At the r²SCAN level, the (21-30) surface plane of chromous sulfide (space group P6_3/mmc) shows a work function Φ of 4.58 eV.
According to r²SCAN+rVV10, the (010) surface plane of Na2CaI4 (space group Cmmm) has a specific surface energy of 0.23 J/m^2.
According to HSE06, Ag2NiCl4 (space group Cmmm) (remark: the magnetic order is undecided) has a largest atomic magnetic moment of 1.70 μB, a magnetisation μ0M of 0.00 T and an energy of the lowest non-ferromagnetic order relative to the ferromagnetic state of 0.0 meV per magnetic atom.
At the r²SCAN+rVV10 level, Hg8Se7S (space group F-43m) shows a density of 7.96 g/cm³, a formation energy with respect to competing phases of 29 meV atom⁻¹, a cohesive energy of the solid of 1.97 eV per atom and a total DOS at the Fermi energy of 0.01 per eV per atom.
At the r²SCAN level, Ti5Fe3 (space group Immm) shows a net magnetization of 0.00 Bohr magnetons per atom.
At the r²SCAN level, Mg2CdTe3 (space group Cc) shows an enthalpy of formation of -0.90 eV per atom.
According to r²SCAN, Ti2Zn2In (space group P4/m) has a bulk modulus K of 100 GPa.
At the r²SCAN level, MgMnO3 ilmenite shows a bulk modulus K of 184 GPa.
According to r²SCAN+DMFT at 600 K with a fixed double counting, paramagnetic, NaFe2GeN (space group Cmcm) has a DMFT bandgap Eg in the PM phase of 0.0 eV, a largest instantaneous local magnetic moment along one axis from DMFT of 1.97 μB and a max. long-lived local moment mz (DMFT, PM phase) of 0.83 μB.
At the r²SCAN+rVV10 level, Li2SO4·H2O (space group P21) shows a net magnetization of 0.00 Bohr magnetons per atom.
At the r²SCAN+rVV10 level, Ba2HOI (space group P3m1) shows a cell volume per atom of 28.1 Å3/atom.
At the HSE06, with r²SCAN's spin-orbit correction level, Cs2HgSe2 (space group Pbam) shows a calculated band gap Eg in the photovoltaic cell of 2.76 eV. In the lab, it shows an optical gap of 3.0 eV (at an unstated temperature, by diffuse reflectance, on a powder).
At the r²SCAN level, LaCo2Ge2 (space group I4/mmm) shows a density of 7.70 g/cm³, a formation energy with respect to competing phases of -12 meV atom⁻¹, a cohesive energy of the solid of 4.77 eV per atom and a total DOS at the Fermi energy of 0.64 per eV per atom.
At the r²SCAN+U level, manganous fluoride (space group Pbcn) shows a density of 3.99 g/cm³ and a formation energy with respect to competing phases of -210 meV atom⁻¹. Experimentally, it has a density of 3.99 g/cm³ (orthorhombic high-pressure phase (II), X-ray density, X-ray diffraction).
According to HSE06, Li5NbO5 (space group C2/m) has a calculated Eg^dir of 4.77 eV and a calculated band gap with SOC of 4.63 eV.
According to r²SCAN, the (010) surface plane of Ti3MoRh (space group Cmcm) has a specific surface energy of 1.83 J/m^2.
At the r²SCAN level, Pd3Te8 (space group R-3m) shows a cell volume per atom of 26.0 Å3/atom.
At the r²SCAN+U level, Li4Al3Cr3Sb2O16 (space group Cm) shows a bulk modulus K of 170 GPa.
According to r²SCAN, the (110) surface plane of Y3Rh4Ge13 (space group Pm-3n) has a work function Φ of 4.11 eV.
At the the RPA on the spins' coupling (on r²SCAN+U's orbitals) level, FeTe3O7Cl (space group P2_1/c) shows a FM stabilisation energy in the random-phase approximation (RPA) of -19 meV per magnetic atom.
At the r²SCAN level, the (001) surface plane of BaBe2N2 (space group I4/mcm) (remark: may be polar) shows a specific surface energy of 1.69 J/m^2.
According to r²SCAN+U, manganese(II) tellurite (space group Pnma) has a calculated Eg^dir of 3.29 eV.
According to r²SCAN, Li2Ca4Si4O13 (space group P-1) has an enthalpy of formation of -3.15 eV per atom.
At the the RPA on a reaction (on r²SCAN's orbitals) level, alpha-cadmium diphosphide shows an exothermicity of O2 uptake (RPA) of 6.40 eV per molecule.
At the r²SCAN level, MnPd3Cu4 (space group R-3m) shows an enthalpy of formation of -0.17 eV per atom.
According to r²SCAN, stannite-type Cu2MnGeTe4 has a shear elastic modulus of 22 GPa and a Young's modulus of 57 GPa.
At the r²SCAN level, Sc5As4Te (space group R-3m) shows an enthalpy of formation of -1.57 eV per atom.
According to r²SCAN+U, LiNi2H3P4O14 (space group Cc) has a cell volume per atom of 10.8 Å3/atom.
At the r²SCAN+U level, the (001) surface of Mn2Te3O8 (space group C2/c) shows a specific surface energy of 0.40 J/m^2.
At the r²SCAN level, the (101) surface plane of ZnGa2SiAs4 (space group I-42m) shows a specific surface energy of 0.94 J/m^2.
At the diffusion Monte Carlo on cohesion (with LDA's fixed nodes) level, CaMg2As2 (space group P-3m1) shows an E_coh (DMC) of 3.237 eV per atom.
According to the RPA on formation and cohesion (on r²SCAN's orbitals), BaCa2Sb2 (space group P-3m1) has an atomisation energy per atom within the random phase approximation (RPA) of 3.30 eV per atom and an energy of formation from the elements within the RPA of -1.23 eV per atom.